formula & space group & case & functional & result & experiment \\
\hline
LiMoO$_{2}$ & P$\bar{1}$ & - & HSE06 hybrid DFT & cell volume per atom 9 Å3/atom & - \\
MgCoBO$_{4}$ & Imma & - & r2SCAN+U & magnetization M 0.0 μ_B/atom & - \\
Th$_{6}$Ir$_{2}$Al & Immm & - & the learned potential PET-MAD, at its own relaxed structure and not DFT's & volume V from ML-potential-only geometry optimization 26.96 Å3/atom; formation energy E$_{f}$ from a purely MLIP-based relaxation -0.579 eV/atom; MLIP E$_{hull}$ (MLIP-relaxed structure) 80 meV/atom & - \\
tantalum(III) nitride & P6$_{3}$/mmc & no spin & r2SCAN meta-GGA & cell volume per atom 11 Å3/atom & TaN (P63/mmc): volume 9.89 Å³/atom (diffraction) \\
Mn2SiO4 & Pnma & - & r2SCAN meta-GGA & theoretical density 4.17 g cm⁻³; formation energy ΔE$_{cp}$ relative to the most competing phases -14 meV/atom; cohesive energy (E$_{coh}$) 5.63 eV/atom & density 4.129 g/cm³ (300 K) \\
LuCoO3 & Pnma & - & r2SCAN+U+rVV10 & theoretical density 8.06 g cm⁻³; formation energy ΔE$_{cp}$ relative to the most competing phases 80 meV/atom & - \\
Li$_{2}$Ca & P6/mmm & - & DFT (PBE) & cell volume per atom 29 Å3/atom & Li2Ca (Fd-3m): volume 28.94 Å³/atom (diffraction) \\
RbTlTe & Pnma & - & r2SCAN+rVV10 & magnetization M 0.0 μ_B/atom & - \\
ReTe2 & P-1 & - & HSE06 hybrid DFT & theoretical bandgap 0.9 eV & - \\
CsCo2AsTe & I4mm & - & r2SCAN meta-GGA & magnetization M 0.0 μ_B/atom & - \\
Cu$_{3}$(OH)$_{2}$F$_{4}$ & P2$_{1}$/c & - & r2SCAN meta-GGA & formation energy -1.5 eV/atom & - \\
claudetite (arsenious oxide) & - & - & HSE06+D3 & formation energy -1.2 eV/atom & formation enthalpy -1309.6 kJ/mol for As4O6, or -1.3573 eV/atom (monoclinic, 298 K) \\
Be$_{2}$VF$_{6}$ & P$\bar{1}$ & - & r2SCAN+U & magnetization M 0.0 μ_B/atom & - \\
K$_{2}$PtF$_{4}$ & P4/mmm & - & r2SCAN+rVV10 & cell volume per atom 18 Å3/atom & - \\
Sc$_{3}$Hf$_{6}$Co$_{2}$Ni$_{6}$ & P$\bar{3}$1m & - & r2SCAN meta-GGA & formation energy -0.3 eV/atom & - \\
MnSiB & Pmn21 & - & DFT (PBE) & cell volume per atom 10 Å3/atom & - \\
Hf$_{3}$PbC$_{2}$ & P6$_{3}$/mmc & - & r2SCAN meta-GGA & shear elastic modulus 105 GPa; Young modulus 259 GPa & - \\
Li2MnF6 & I41/amd & - & r2SCAN meta-GGA & cell volume per atom 22 Å3/atom & Li2MnF6 (P-3m1): volume 10.44 Å³/atom (diffraction) \\
Rb$_{2}$FeO$_{3}$ & Cmcm & - & r2SCAN+U & maximum local moment m$_{max}$ 3.14 Bohr magnetons; saturation magnetisation μ_0M_s 0.00 T; energy gain of the FM state over the most stable alternative spin configuration -105 meV per magnetic atom & - \\
CsHgCl$_{3}$ & C2/c & - & r2SCAN+rVV10 & magnetization M 0.0 μ_B/atom & - \\
Ba$_{2}$Mg$_{3}$Si$_{2}$N$_{6}$ & C2/m & no spin & r2SCAN meta-GGA & cell volume per atom 14 Å3/atom & - \\
rock salt silver monobromide & Fm$\bar{3}$m & - & AFQMC on cohesion (against r2SCAN+rVV10) & auxiliary-field quantum Monte Carlo correction to the cohesive energy -0.12 eV/atom & - \\
Be3O2F2 & Pmc21 & - & r2SCAN+rVV10 & cell volume per atom 8 Å3/atom & - \\
Cs$_{3}$SbS$_{3}$ & P2$_{1}$3 & - & an optimally tuned hybrid with spin-orbit coupling & theoretical bandgap 4.5 eV & - \\